BeI2 (I41/acd); PBE0 (remark: it relaxed far from the starting structure); cell parameter a: 13.077 Å; unit-cell edge length c: 21.115 Å; vs experiment: a = 12.19, c = 21.325 Å (diffraction)
filled skutterudite Ru<sub>4</sub>LaSb<sub>12</sub>; r²SCAN; G<sub>iso</sub>: 56.6 GPa; effective isotropic Young modulus Y: 144 GPa; isotropic Poisson's ratio: 0.270; C11: 208 GPa; C12: 51.9 GPa; C13: 51.9 GPa; vs experiment: C11 167.6 GPa (single crystal, 77 K, ultrasound)
spinel iron(II) orthogermanate; BLYP; formation energy: -1.3 eV/atom
antifluorite dimagnesium germanide; B3LYP; computed band gap E<sub>g</sub>: 1.2 eV; vs experiment: band gap 0.53 eV (300 K, indirect)
Pd<sub>3</sub>Li<sub>2</sub>B (P4<sub>3</sub>32); GGA-PBE; P-wave velocity: 4.70 km s⁻¹; shear wave velocity: 2.07 km s⁻¹; characteristic Debye temperature Θ: 290 K; vs experiment: Debye temperature 228 K (calorimetric, specific heat)
YAG (yttrium aluminium garnet) (Ia-3d); RPBE; ε(0): 13; vs experiment: static permittivity 10.6 (garnet)
chalcopyrite CGSe; vdW-DF3-opt2; cell parameter a: 5.633 Å; unit-cell edge length c: 11.178 Å; vs experiment: a = 5.618, c = 11.01 Å (chalcopyrite, 298 K)
jadarite (LiNaHSiB<sub>3</sub>O<sub>8</sub>); revPBE; cell volume per atom: 11 Å³ per atom; vs experiment: volume 9.90 Å³/atom (298 K, diffraction)
rock-salt NaBr (Fm-3m); GGA-PBE; C33: 38.7 GPa; C44: 9.6 GPa; C66: 9.6 GPa; vs experiment: C44 9.7 GPa (rock-salt, single crystal, 293 K)
LiBaF3 (Pm-3m); RPBE; cell volume per atom: 14 Å³ per atom
K2EuGeSe5 (P21/c); r2SCANh; computed E<sub>g</sub>^dir: 1.20 eV; vs experiment: band gap 1.84 eV (monoclinic)
cryolite (sodium aluminum hexafluoride); vdW-DF3-opt2; cell parameter a: 5.391 Å; length of lattice vector b: 5.616 Å; unit-cell edge length c: 9.424 Å; unit cell parameter beta: 124.57 deg; vs experiment: a = 5.392, b = 5.601, c = 7.756 Å (monoclinic alpha phase, powder, 5 K, P21/n setting, neutron diffraction, on the paper's own axes)
rocksalt europium monoselenide (Fm-3m); vdW-DF2 (remark: without LO-TO splitting); highest optical phonon frequency at Γ: 118 cm⁻¹; vs experiment: zone-centre TO phonon 127.8 cm⁻¹ (cubic, 300 K, IR measurement)
Ta<sub>4</sub>Ba<sub>5</sub>O<sub>15</sub> (P-3m1); revPBE+D3; high-frequency dielectric constant ε<sub>∞</sub>: 4.72
rutile ZnF2 (P42/mnm); LDA; cell volume per atom: 11 Å³ per atom; vs experiment: volume 11.56 Å³/atom (diffraction)
K3YF6 (P21/c); SCAN; cell parameter a: 6.260 Å; length of lattice vector b: 6.542 Å; unit-cell edge length c: 10.717 Å; unit cell parameter beta: 124.08 deg; vs experiment: a = 6.338, b = 6.543 Å (single crystal, single-crystal X-ray diffraction, on the paper's own axes)
half-Heusler titanium nickel stannide; MS2; cell volume per atom: 17 Å³ per atom; vs experiment: volume 17.44 Å³/atom (diffraction)
zinc-blende AlP (F-43m); BEEF-vdW; cell parameter a: 5.505 Å; vs experiment: a = 5.46 Å (cubic)
B20 manganese silicide; r2SCANh; cell parameter a: 4.587 Å; vs experiment: a = 4.557 Å (cubic)
sodium wolframate (Fd-3m); r2SCAN+D3; ε(0): 5; vs experiment: static permittivity 5.7 (ceramic, microwave frequency, cold sintered, optimised sintering and heat treatment)
Sc3CrO6 (R-3); GGA-PBEsol; spin magnetic moment μ<sub>S</sub> on the chromium atom: 2.34 μB
In(OH)3 (R-3); vdW-DF3-opt2; computed E<sub>g</sub>^dir: 2.91 eV; vs experiment: In(OH)3 (cubic, Im-3): band gap 4.99 eV (powder, UV-vis diffuse reflectance)
B2 PtSc; r²SCAN; cohesive energy (E<sub>c</sub>): 6.16 eV/atom
gallium monoarsenide; optB88-vdW; formation energy: -0.3 eV/atom; vs experiment: formation enthalpy -71 kJ/mol (298 K)
Co<sub>2</sub>Sr<sub>2</sub>O<sub>5</sub> (Ima2); rev-vdW-DF2; cell volume per atom: 13 Å³ per atom; vs experiment: volume 13.36 Å³/atom (diffraction)
half-Heusler LuPtBi (F-43m); B3LYP; characteristic Debye temperature Θ: 206 K; vs experiment: Debye temperature 190 K (cubic half-Heusler, calorimetric, specific heat)
BaZnP2O7 (P-1); r2SCAN+D3; ε(0): 9
AlB2-type vanadium diboride; PBE0; cell parameter a: 2.975 Å; unit-cell edge length c: 2.976 Å; vs experiment: a = 3.001, c = 3.061 Å (AlB2 type)
demicheleite-(Cl) (bismuth thiochloride); SCAN; computed band gap E<sub>g</sub>: 2.0 eV; vs experiment: band gap 1.89 eV (SbSI type)
ferruccite (NaBF4) (Cmcm); rev-vdW-DF2; formation energy: -3.0 eV/atom; vs experiment: formation enthalpy -1844 kJ/mol
hexagonal lutetium manganite (P6<sub>3</sub>cm); r2SCAN+U, Reuss's bound at 300 K; bulk modulus: 166 GPa
SiP2O7 (Pa-3); HSE06+D3; formation energy: -2.4 eV/atom